Compound & Symmetry & Case & Method & Remark & Highest zone-center phonon frequency [cm⁻¹] & experiment \\
\hline
LiVOsSn & F$\bar{4}$3m & - & PBEsol & without LO-TO splitting & 426 & - \\
TaSe2 & R-3m & - & HSE06+D3(BJ) & without LO-TO splitting & 290 & - \\
BaPdZn$_{2}$ & R$\bar{3}$m & - & PBEsol & without LO-TO splitting & 186 & - \\
Ba$_{2}$PdAuP$_{2}$ & P$\bar{6}$m2 & at 6 GPa & r2SCAN & without LO-TO splitting & 287 & - \\
antiperovskite Sr3PbO & Pm-3m & +2% biaxial strain in the (110) plane & PBEsol+D3(BJ) & without LO-TO splitting & 259 & - \\
TiO2 & Pna21 & -2% uniaxial strain along [010] & PBEsol & without LO-TO splitting & 996 & unstrained TiO2 (rutile, P42/mnm): highest zone-centre phonon 826 cm⁻¹ (single crystal, B2g mode) \\
AlP & P4$_{2}$/mnm & uniaxially strained by +1.5% along [001] & r2SCAN & without LO-TO splitting & 461 & - \\
LaZnSn$_{2}$Si & I4mm & - & MACE-MPA-0 (machine-learned potential) & without LO-TO splitting & 307 & - \\
V$_{3}$Zn$_{6}$Al$_{2}$Ga & C2/m & at 8 GPa & PET-OMAD-S (machine-learned potential) & without LO-TO splitting & 385 & - \\
BaSi2 & P4332 & -2% biaxial strain in the (111) plane & PBEsol & without LO-TO splitting & 400 & BaSi2 (orthorhombic, Pnma): highest zone-centre phonon 486 cm⁻¹ (film, Raman microscopy) \\
Cd$_{4}$MgTe$_{5}$ & Imm2 & - & PBEsol & without LO-TO splitting & 250 & - \\
TiZr$_{2}$S$_{2}$Se$_{4}$ & C2/m & +0.75% (010) biaxial strain & rVV10 & without LO-TO splitting & 296 & - \\
Ga3B4P7 & I-4m2 & - & HSE06 & without LO-TO splitting & 739 & - \\
ZrSe3 & P21/m & -3% biaxial strain in the (001) plane & rVV10 & without LO-TO splitting & 267 & unstrained ZrSe3 (ZrSe3 type, P21/m): highest zone-centre phonon 302 cm⁻¹ (Ag mode, Se-Se pair stretch, Raman) \\
NbPtIr$_{4}$ & F$\bar{4}$3m & - & r2SCAN & without LO-TO splitting & 305 & - \\
AgCuZnSiSe4 & I-4 & -0.5% biaxial strain in the (100) plane & PET-MAD-S 1.6 (machine-learned potential) & without LO-TO splitting & 391 & - \\
Sn4PbS2Se3 & Imm2 & at 2 GPa & r2SCAN & without LO-TO splitting & 200 & - \\
Ge$_{3}$Si$_{7}$ & R3m & - & r2SCAN & without LO-TO splitting & 500 & Ge3Si7 (alloy, Fd-3m): highest zone-centre phonon 499 cm⁻¹ (film, Raman) \\
NiZnSi & Imma & - & PET-OMat-S (machine-learned potential) & without LO-TO splitting & 348 & - \\
Bi3SbO2Te4 & Cm & on the lattice of Bi3SbO2Se4 & r2SCAN & without LO-TO splitting & 511 & - \\
AgCd$_{2}$InS$_{4}$ & I$\bar{4}$2m & - & LDA & without LO-TO splitting & 317 & - \\
CdZnSc$_{4}$O$_{8}$ & F$\bar{4}$3m & - & PET-OMAD-S (machine-learned potential) & without LO-TO splitting & 636 & - \\
Fr$_{2}$ZnF$_{5}$ & P4/mmm & +2% strain along [110], no Poisson relaxation & HSE06 & without LO-TO splitting & 469 & - \\
Sr3Ti2SnO9 & P-3m1 & -3.6% uniaxial strain along [11-20] & PBEsol & without LO-TO splitting & 848 & - \\